First-principles data

rhombohedral MgZnSSe [R3m, No. 160] by vdW-DF-C09 => theoretical smallest direct gap 1.767 eV
cubic TiRh7 [Fm-3m, No. 225] by AM05 (remark: doubtful: the k-mesh, or the interpolation on it, may be too coarse) => average DOS within approximately ±0.2 eV of the Fermi level 0.846 states/eV per atom
orthorhombic BaMgAg2Al [F222, No. 22], ordered, space group F222 by GGA-PBEsol => formation enthalpy -0.2 eV per atom
Nb2SnSSe5 [P3m1] by rev-vdW-DF2 => cell volume per atom 23 Å3/atom
hexagonal LaHgGa [P6_3/mmc, No. 194] by GGA-PBEsol => formation enthalpy -0.6 eV per atom
CH7N7O4 [Pc], at 3 GPa by HSE06+D3 => longest N–X distance (X = first-shell neighbor) 1.360 Å, volumetric strain -11.39 %
hexagonal La2O3 [P-3m1, No. 164], -1% biaxial strain parallel to (11-20) by GGA-PBEsol => relative change in the (11-20) interplanar spacing 1.023 %
C4F6 [R-3m], at 3 GPa by M08-SO => theoretical energy band gap 10.6 eV
monoclinic MgHg2Se3 [Cc, No. 9] by SevenNet-0 (machine-learned potential) => bulk modulus K 43 GPa
Ag, -0.75% biaxial strain parallel to (111) by r²SCAN (remark: doubtful: the k-mesh, or the interpolation on it, may be too coarse) => unit-cell edge length a 4.093 Å, crystal density 10.45 g/cm³, longest Ag–X distance (X = first-shell neighbor) 2.908 Å, relative change in the (111) interplanar spacing 0.652 % [lab value: unstrained Ag (Fm-3m): a = 4.08 Å (photographic X-ray diffraction), density 10.5 g/cm³ (pure)]
NaBSe2 [I-42d] by GGA-PBEsol (remark: doubtful) => electron band mass 0.64 mₑ
Ti6C [P-31m] by r²SCAN => average DOS within approximately ±0.2 eV of the Fermi level 0.744 states/eV per atom
rhombohedral Sr3BiO6 [R-3, No. 148], uniaxially strained by +1% along [0001], zero transverse strain by GGA-PBEsol (remark: doubtful: the average over energy may be far from the value at the Fermi level itself, and can even change the other way) => average DOS within approximately ±0.2 eV of the Fermi level 1.122 states/eV per atom
Rb3K2LiAs2 [R-3m] by HSE => elastic tensor component C33 34.63 GPa, elastic tensor component C44 3.72 GPa, Poisson's ratio νH in the Hill approximation 0.294, longitudinal sound velocity vl (polycrystalline) 2.866 km s⁻¹, transverse wave speed cT in a polycrystalline solid 1.549 km s⁻¹, elastic Debye temperature θD 157.8 K
monoclinic C6HBr2N3O6 [C2, No. 5], at p = 4.5 GPa by PET-MAD-S 1.6+D3(BJ) (machine-learned potential) => lowest Γ-point phonon frequency excluding acoustic modes (imaginary reported as negative) 46.41 1/cm
cubic Na2Se [Pn-3m, No. 224], in the unit cell of Ag2Se by r²SCAN => electron band mass 0.28 mₑ
hexagonal Ni7Ag2 [P-62m, No. 189] by GGA-PBEsol => average DOS within approximately ±0.2 eV of the Fermi level 1.761 states/eV per atom, spin polarization near EF -80.15 %, Voigt–Reuss–Hill shear modulus 19.99 GPa, Hill Young's modulus EH 57.80 GPa, elastic tensor component C11 217.1 GPa, elastic tensor component C12 206.9 GPa
tetragonal CaLaRh4Ge4 [P4/mmm, No. 123] by r²SCAN => average DOS within approximately ±0.2 eV of the Fermi level 0.418 states/eV per atom
hexagonal NaSrSb [P6_3/mmc, No. 194], uniaxially strained by +0.5% along [1-100] by HSE => cell volume per atom 32 Å3/atom
Ba3BiAs4 [Immm] by SevenNet-l3i5 (machine-learned potential) => cell volume per atom 34 Å3/atom
6H-SiC [P63mc], +5.4% shear strain between [11-20] and [1-100] by DD-RSH-CAM => theoretical smallest direct gap 4.189 eV [lab value: unstrained SiC (cubic, F-43m): smallest direct gap 6.0 eV (300 K)]
tetragonal Ga5Sn3 [P4/mmm, No. 123] by GGA-PBEsol => formation enthalpy 0.0 eV per atom
NaLaSi2O6 [P4/mmm] by GGA-PBEsol => bulk modulus K 227 GPa
tetragonal Sr2PtAuGa12 [I4/mmm, No. 139], +3% biaxial strain parallel to (100) by PET-OMat-S (machine-learned potential) => cell volume per atom 21 Å3/atom